DFT results

aluminum antimonide (AlSb) (Pmmn), -0.8% biaxial strain in the (100) plane
functional: SevenNet-0 (machine-learned potential)
cell volume per atom: 23.6 A^3/atom
measured: unstrained AlSb (F-43m): volume 28.86 Å³/atom (diffraction)

MoTiCa2O6 (P4/mmm)
functional: CHGNet 0.3.0 (machine-learned potential)
cell volume per atom: 12.5 A^3/atom

SrMnO3 (Pm-3m)
functional: SevenNet-l3i5 (machine-learned potential)
remark: not the ground state
cell volume per atom: 11.7 A^3/atom
measured: SrMnO3 (P63/mmc): volume 11.64 Å³/atom (diffraction)

CaMg2Sb2 (P-3m1), -0.75% biaxial strain in the (0001) plane
functional: PET-OMAD-S+D3(BJ) (machine-learned potential)
cell volume per atom: 26.1 A^3/atom
measured: unstrained CaMg2Sb2 (P-3m1): volume 28.51 Å³/atom (diffraction)

rock-salt TiN (Fm-3m), at 12 GPa
functional: DFT-r2SCAN
cell volume per atom: 9.2 A^3/atom
measured: TiN (Fm-3m) at ambient pressure: volume 9.49 Å³/atom (diffraction)

Sn2GeSi (R3m), at 0.5 GPa
functional: GFN1-xTB (tight binding)
cell volume per atom: 27.7 A^3/atom

delta-SnAu (P63/mmc)
functional: DFT-PBEsol
cell volume per atom: 22.5 A^3/atom
measured: volume 22.35 Å³/atom (diffraction)

PbCdSe2 (P4mm), at 4 GPa
functional: r²SCAN+rVV10
cell volume per atom: 24.6 A^3/atom

Cu2SrO3 (Cmmm), -2% biaxial strain in the (001) plane
functional: DFT-PBE
cell volume per atom: 13.3 A^3/atom

silicon carbide (SiC) (Imm2)
functional: DFT (LDA)
cell volume per atom: 10.5 A^3/atom
measured: SiC (24-layer polytype, R3m): volume 10.37 Å³/atom (diffraction)

PbSnSr2O6 (P4/mmm), at 6 GPa
functional: DFT-PBE
cell volume per atom: 14.2 A^3/atom

gamma-silicon nitride, +1.6% biaxial strain in the (110) plane
functional: DFT-PBEsol
cell volume per atom: 8.5 A^3/atom
measured: unstrained Si3N4 (P63/m): volume 10.39 Å³/atom (200 K, diffraction)

Sn2LaKO6 (Fm-3m)
functional: DFT-r2SCAN
cell volume per atom: 13.3 A^3/atom

B1 silver fluoride
functional: PBE+SOC
cell volume per atom: 15.8 A^3/atom
measured: volume 14.89 Å³/atom (diffraction)

NbTa2N3 (P3), -1.6% uniaxial strain along [11-20]
functional: DFT-PBEsol
cell volume per atom: 11.2 A^3/atom

ordered Ta1.5Nb1.5Br8 (Cm), +1% biaxial strain in the (001) plane
functional: SevenNet-l3i5+D3(BJ) (machine-learned potential)
cell volume per atom: 25.8 A^3/atom

CoMnLi2As2 (P-4m2), +0.8% uniaxial strain along [100]
functional: MACE-MPA-0 (machine-learned potential)
cell volume per atom: 15.1 A^3/atom

Ga5InN6 (Cm), +1% uniaxial strain along [001]
functional: GFN1-xTB (tight binding)
cell volume per atom: 13.7 A^3/atom

Mg2CuAuSi2 (F222)
functional: vdW-DF
cell volume per atom: 18.0 A^3/atom

orthorhombic cesium lead bromide, +1% uniaxial strain along [100]
functional: DFT-r2SCAN
cell volume per atom: 38.6 A^3/atom
measured: unstrained CsPbBr3 (Pnma): volume 39.66 Å³/atom (293 K, diffraction)

SnGe2SiO8 (C2), +1.5% biaxial strain in the (100) plane
functional: DFT-PBEsol
cell volume per atom: 15.6 A^3/atom

PtCo3Ti2Si2 (Pm)
functional: DFT-PBEsol
cell volume per atom: 12.6 A^3/atom

NbTa2Si6 (C222), -2% biaxial strain in the (001) plane
functional: DFT-PBE
cell volume per atom: 14.2 A^3/atom

NbVLi2O6 (R-3)
functional: DFT-PBE
cell volume per atom: 10.1 A^3/atom